Simulation summary

## triclinic Al17O21N3 (space group No. 1)
HSE06 results
theoretical smallest direct band-gap energy Eg,dir: 5.89 eV

## monoclinic MoTeO6 (space group No. 4)
HSE06 results
theoretical smallest direct band-gap energy Eg,dir: 3.81 eV
theoretical band gap including spin-orbit coupling: 3.76 eV

## orthorhombic SrBaSiS4 (space group No. 62)
HSE06 results
theoretical smallest direct band-gap energy Eg,dir: 3.94 eV
theoretical band gap including spin-orbit coupling: 3.94 eV

## monoclinic Ta2Ba4K3Cs3O12 (space group No. 8)
HSE06 results
theoretical smallest direct band-gap energy Eg,dir: 4.16 eV

## monoclinic LaSb3S6 (space group No. 14)
HSEsol results
theoretical smallest direct band-gap energy Eg,dir: 2.07 eV
theoretical band gap including spin-orbit coupling: 2.01 eV
volumetric mass density: 4.77 g/cm³
ΔE vs. competing phases: 14 meV atom⁻¹

## BeIn2O4 (space group Pnma)
HSE06 results
theoretical smallest direct band-gap energy Eg,dir: 3.57 eV

## NaLi2In4Rh5F30 (space group P-3)
HSE06 results
theoretical smallest direct band-gap energy Eg,dir: 3.31 eV

## CaMg(O2)2 (space group C2)
HSE06 results
theoretical smallest direct band-gap energy Eg,dir: 5.17 eV

## hexagonal ZrPt2Ba3O9 (space group No. 194)
HSE06 results
theoretical smallest direct band-gap energy Eg,dir: 3.69 eV

## Ba2SrAs2S6 (space group Cc)
HSE06 results
theoretical smallest direct band-gap energy Eg,dir: 3.12 eV

## Zn3SiP2Br4 (space group P-4m2)
r²SCAN+rVV10 results
theoretical smallest direct band-gap energy Eg,dir: 1.23 eV

## monoclinic Na2GeSe3 (space group No. 14)
HSE06 results
theoretical smallest direct band-gap energy Eg,dir: 2.67 eV
observed: band gap = 2.6 eV (absorption edge in optical transmission)

## triclinic RhGeF6 (space group No. 2)
HSE06 results
theoretical smallest direct band-gap energy Eg,dir: 3.46 eV
theoretical band gap including spin-orbit coupling: 3.25 eV
volumetric mass density: 4.59 g/cm³
ΔE vs. competing phases: 3 meV atom⁻¹

## DyVO4 (space group I41/amd)
HSE06 results
remark: 4f levels left out
theoretical smallest direct band-gap energy Eg,dir: 4.49 eV
observed: optical gap = 3.72 eV (roughly, at an unstated temperature, by diffuse reflectance, on a polycrystal)

## Cs2P2S6 (space group Immm)
r²SCAN results
theoretical smallest direct band-gap energy Eg,dir: 2.25 eV

## tetragonal In2LiNaTe4 (space group No. 82)
HSE06+D3 results
theoretical smallest direct band-gap energy Eg,dir: 2.36 eV
theoretical band gap including spin-orbit coupling: 2.09 eV
volumetric mass density: 4.77 g/cm³
ΔE vs. competing phases: 49 meV atom⁻¹